formula  symmetry  system  functional  remark  result  lab value
tetragonal Mg$_2$GeSe$_4$  I-42m  -  GGA-PBEsol  without LO-TO splitting  maximum zone-center phonon frequency (no LO-TO splitting) 287 cm⁻¹  -
tetragonal YRhP  I4$_1$md  -  HSE  -  theoretical band gap 0.0 eV  -
trigonal TiPt$_2$S$_5$Se  P3m1  P dopant on a Se site, substituted fraction x = 1/4  r2SCAN+D3(BJ)  -  substitutional energy 1.8 eV  -
tetragonal NiTa$_2$O$_6$  P4$_2$/mnm  (001)-oriented surface, 18.0 Å thin film  EV93  -  largest atomic spin magnetic moment 1.642 μB  -
monoclinic Sr$_2$ZrPbO$_6$  P2$_1$/c  La dopant on a Zr site, substituted fraction x = 1/4  r²SCAN  -  net magnetic moment of the simulation cell (spin only) 1 μB; largest atomic spin magnetic moment 0.130 μB  -
monoclinic MgAgF$_4$  P2$_1$/c  (001)-oriented surface, 8.1 Å thin film  HSE  -  workfunction 7.3 eV  -
orthorhombic RuCo$_4$Ni  Amm2  (110)-oriented surface, 5.3 Å thin film  GGA-PBEsol  -  surface energy per unit area 3.1 J m-2  -
tetragonal V$_2$Al$_3$  P4/m  Ge dopant on an Al site (next to 6 Al and 6 V), substituted fraction x = 1/18  HSEsol  -  electronic density of states near the Fermi level (within about 0.4 eV) 0.433 states/eV per atom  -
NdH2O2Cl  P21/m  (010) surface, 3.8 Å film  HSE  -  IP 7.5 eV  -
tetragonal Ni$_3$Fe  P4/nmm  (100)-oriented surface, 7.3 Å thin film  EAM (force field)  -  surface energy per unit area 2.0 J m-2  -
tetragonal SrMo$_2$Si$_2$C  P4/mmm  neutral H interstitial, 24 atoms per supercell, pure elements as reference  rev-vdW-DF2  doubtful: it includes the strain energy of another functional's geometry  energy of formation 0.3 eV  -
wolframite-type MgMoO$_4$  P2/c  -  GGA-PBEsol  -  theoretical E$_g$^dir 2.623 eV  MgMoO4 (C2/m): band gap 4.97 eV (single crystal, optical absorption edge)
Na2NiPbO4  P2/m  neutral Pb-on-Ni antisite, 32-atom cell  r2SCAN+rVV10  -  net magnetic moment of the simulation cell (spin only) 6 μB; largest atomic spin magnetic moment 1.673 μB  -
trigonal NiCu$_5$  P-3m1  (10-10)-oriented surface, 8.7 Å thin film  HSE  doubtful  workfunction 4.3 eV  -
orthorhombic RaPdO$_2$  Cmcm  -  CAM-B3LYP+SOC  -  theoretical largest gap near E$_F$ 5.774 eV; theoretical occupied-unoccupied gap 5.774 eV  -
HfTa2C2  Immm  (010) surface, 4.3 Å film  vdW-DF3-opt1  -  workfunction 4.0 eV  -